Calculated properties

Compound, Symmetry, Case, Functional, Result, experimental value
Mg6Be24Se25S5, "Pm, no. 6", -, r2SCAN+rVV10, shear modulus G 55 GPa; modulus of elasticity in tension 135 GPa, -
LaAcO2Te, "Cmcm, no. 63", -, r2SCAN+rVV10, incompressibility 71 GPa, -
zinc-blende Ge0.5Si0.5, "F-43m, no. 216", -, "r2SCAN, at 300 K with vibrations", equilibrium volume at room temperature (r2SCAN + phonons) 21.45 Å^3/atom, -
IrGaSi6, R-3, -, DFT-HSE06, "calculated smallest direct band-gap energy Eg,dir 1.43 eV", -
Bi2Se3, "P-3m1, no. 164", -, HSE06+D3, average volume per atom 27.9 Å^3/atom, Bi2Se3 (R-3m): volume = 28.38 Å³/atom (diffraction)
GaP(20-21) surface, "P63/mmc, no. 194", -, DFT-r2SCAN, work function φ 4.50 eV, GaP (F-43m): work function = 4.8 eV
Ba11InSb3As6, "Iba2, no. 45", -, DFT-r2SCAN, crystal density 5.23 g/cc; energy above the convex hull of competing phases 40 meV/atom; atomisation energy per atom 3.62 eV per atom, -
RbRhTe2, "R-3m, no. 166", carriers: electrons, "a thermal average over PBEsol's bands (fitted to HSE06's, with spin-orbit coupling)", conduction-band conductivity mass m*σ based on HSE06 band energies 0.259 mₑ, -
ordered Ta0.5Nb0.5Ni3(111) surface, "P4/mmm, no. 123", spin polarisation off, DFT-r2SCAN, surface formation energy 2.75 J m-2, -
Li3Pd2CuH9, "P-3m1, no. 164", -, PBEsol with the coupling to phonons, γ 6.21 mJ/(mol K²), -
LaCuOS, "P4/nmm, no. 129", -, DFT-r2SCAN, average volume per atom 16.9 Å^3/atom, volume = 17.00 Å³/atom (diffraction)
Sr4IrO6, "R-3c, no. 167", -, DFT-r2SCAN, incompressibility 106 GPa, -